alpha-hafnium nitride bromide (0 0 1) was studied in r2SCAN+D4, where its E$_{surf}$ equals 0.08 J/m^2. PbCdF4 (I41/amd) was studied in HSE06, where its calculated band-gap energy equals 5.31 eV. Mg2Au (Pnma) was studied in r2SCAN, where its volume per atom equals 19.0 A^3/atom. In experiments on it, the volume is 19.01 Å³/atom (diffraction). Within PBE, Ba$_7$Cu$_4$S$_4$ (P$\bar{3}$m1) is found to have a calculated band-gap energy of 0.00 eV. Within VASP (RPBE), Pt$_3$Au on Rh-covered Pd(111) is found to have a minimum site-exchange energy with the second layer of 0.20 eV, a η(ORR) of 0.587 V, a HER overpotential of 0.09 V and an electrode potential for dissolution of 1.35 V. Within r2SCAN, KGaH$_2$ (Pnma) is found to have a calculated band-gap energy of 1.97 eV. the OV⁰ defect with cap-site Ge and back-site C in cubic SiC strained by (−0.1%, −1.5%, +2%) was studied in PBE spin-spin tensor, where its zero-field splitting parameter D equals 2180 MHz and its E equals 476 MHz. Within PBE, BaLa$_2$In$_3$ (0 0 1) (P4/mmm) is found to have an E$_{surf}$ of 0.60 J/m^2.